First-principles data

- AlNbCN (space group No. 12): MACE-MPA-0 (machine-learned potential) average volume per atom 10 Å³ per atom
- Yb2O2S (space group P-3m1), at 12 GPa: hybrid DFT (HSE06) change in cell volume -7.108 %
- Fe<sub>14</sub>AlPb (space group No. 65): hybrid DFT (HSE06) (remark: doubtful: the cell isn't fully relaxed) average volume per atom 13 Å³ per atom
- RuAgF<sub>6</sub> (space group No. 148), +1.2% uniaxial strain along [0001]: DFT (r2SCAN) magnetization M 0.4 Bohr magnetons per atom
- Ti<sub>2</sub>Si<sub>3</sub> (space group No. 116): DFT (r2SCAN) formation enthalpy -0.2 eV per atom
- Mg2MnIBr5 (space group Cm), spins alternating (001) planes: rVV10 magnetization M 0.0 Bohr magnetons per atom
- LaClAt<sub>2</sub> (space group No. 160), +2% biaxial strain in the (0001) plane: N12-SX CBM effective mass 0.74 m0
- Hf<sub>5</sub>C<sub>4</sub>N (space group No. 71): DFT (r2SCAN) a 3.270 Å, unit cell dimension b 4.612 Å, lattice parameter c 16.35 Å, ρ 12.86 g/cm^3, mean nearest-neighbour (NN) spacing 2.289 Å
- Cd<sub>5</sub>SnS<sub>5</sub>Se (space group No. 156): DFT (PBEsol) average volume per atom 21 Å³ per atom
- NiCdF<sub>6</sub> (space group No. 148): DFT (r2SCAN) (remark: doubtful) CBM effective mass 3.85 m0
- Co<sub>3</sub>C (space group No. 167): PET-OMat-S (machine-learned potential) formation enthalpy 0.1 eV per atom [lab value: Co3C (Pnma): formation enthalpy 3.95 kcal/mol, or 0.0428 eV/atom (298 K)]
- W<sub>2</sub>Rh<sub>2</sub>CoAl<sub>5</sub> (space group No. 1), Cm order: PET-OMat-S (machine-learned potential) average volume per atom 14 Å³ per atom
- BaCoC2O6 (space group R-3m), spins alternating (0001) planes: DFT (r2SCAN) average DOS within approximately ±0.4 eV of the Fermi level 0.268 states/eV per atom, largest on-site spin moment 2.641 μ_B, relative energy (reference: run with ferromagnetic initial moments) 0.41 meV per Co atom
- VWMoPd (space group No. 99), P4mm order with 29% unlike pairs: hybrid DFT (HSE06) average DOS within approximately ±0.4 eV of the Fermi level 0.484 states/eV per atom
- Kr (space group No. 225): r²SCAN+D4 average volume per atom 47 Å³ per atom
- Ca<sub>3</sub>Fe<sub>2</sub>O<sub>5</sub>Br<sub>2</sub> (space group No. 139), -4.5% biaxial strain in the (001) plane: r²SCAN+D3(BJ) (001) out-of-plane strain 4.914 %
- Fe<sub>2</sub>PtPdNi<sub>2</sub> (space group No. 123): DFT (r2SCAN) formation enthalpy -0.1 eV per atom
- rock-salt SrO (space group No. 225): DFT (r2SCAN) (remark: doubtful) bulk elastic modulus 94 GPa [lab value: bulk modulus 91.2 GPa (adiabatic)]
- Sn<sub>4</sub>ZnSeTe<sub>4</sub> (space group No. 160): DFT (r2SCAN) average volume per atom 31 Å³ per atom
- ScOBr (space group No. 59): rVV10 average volume per atom 20 Å³ per atom [lab value: volume 20.36 Å³/atom (293 K, diffraction)]
- Ni2Ge (space group P63/mmc): RPA@r²SCAN formation enthalpy -0.2 eV per atom [lab value: Ni2Ge (Pnma): formation enthalpy -0.38 eV/atom (298 K)]
- UCoGa<sub>5</sub> (space group No. 123), +3% uniaxial strain along [001], other dimensions held: DFT (r2SCAN) average DOS within approximately ±0.2 eV of the Fermi level 0.542 states/eV per atom, ΔE vs. the undeformed cell 9.750 meV atom⁻¹, uniaxial stress (+ tensile, − compressive) 5.985 GPa
- ordered Mg<sub>0.25</sub>Cd<sub>0.25</sub>Zn<sub>0.25</sub>Hg<sub>0.25</sub>Te (space group No. 25), +2% uniaxial strain along [010], other dimensions held: hybrid DFT (HSE06) calculated direct gap E<sub>g</sub>,dir 1.394 eV
- ordered Mg<sub>0.25</sub>Cd<sub>0.75</sub>S (space group No. 11): MACE-MPA-0 (machine-learned potential) average volume per atom 20 Å³ per atom